NaAsS2 (P2_1/c) / vdW-DF3-opt2 / lattice constant a 5.768 Å / lattice constant b 11.372 Å / lattice constant c 5.557 Å / cell angle β 90.69 degrees
hauerite (MnS2) (Pa-3) / vdW-DF-cx / bulk modulus 155 GPa [expt.: bulk modulus = 76 GPa (hauerite, powder, isothermal, static compression)]
CsBi4Te6 (caesium bismuth telluride) (C2/m), structure from r2SCAN with the rVV10 vdW correction / HSE06 / calculated band gap 0.72 eV [expt.: band gap = 0.08 eV (approximate)]
Mo2S3 (molybdenum(III) sulfide) (P2_1/m) / r2SCAN0 / net magnetic moment 0.17 μB per atom
CeRhIn5 intermetallic (P4/mmm) / SCAN / volume 23.2 Å³ per atom
Yb2Ni12P7 (ytterbium nickel phosphide) (P-6) / PBE+D3 / formation energy -0.83 eV per atom
alpha-titanium (P6_3/mmc) / rVV10 / longitudinal speed of sound 6.25 km/s / transverse speed of sound 3.21 km/s / Debye temperature 413 K [expt.: longitudinal speed of sound = 6260 m/s (hcp), transverse speed of sound = 3125 m/s (298 K), Debye temperature = 420 K (hcp, determined near 4 K)]
Ba6Al4(B6O13)(B6O14)(BO3)2 (P-1) / RPBE / calculated band gap 4.62 eV
ScOs2 intermetallic (P6_3/mmc) / r2SCAN+D3 / lattice constant a 5.168 Å / lattice constant c 8.480 Å [expt.: a = 5.188, c = 8.505 Å (MgZn2 type (C14))]
cubic perovskite thallium manganese trichloride (Pm-3m) / RPBE / formation energy -1.10 eV per atom
hexagonal rhenium diboride (P6_3/mmc) / PBE+D3 / longitudinal speed of sound 7.59 km/s / transverse speed of sound 4.74 km/s / Debye temperature 743 K [expt.: Debye temperature = 738 K (polycrystal, 300 K, from elastic constants, resonant ultrasound spectroscopy)]
rock-salt LaN (Fm-3m) / HSE06 / volume 18.5 Å³ per atom [expt.: volume = 18.30 Å³/atom (diffraction)]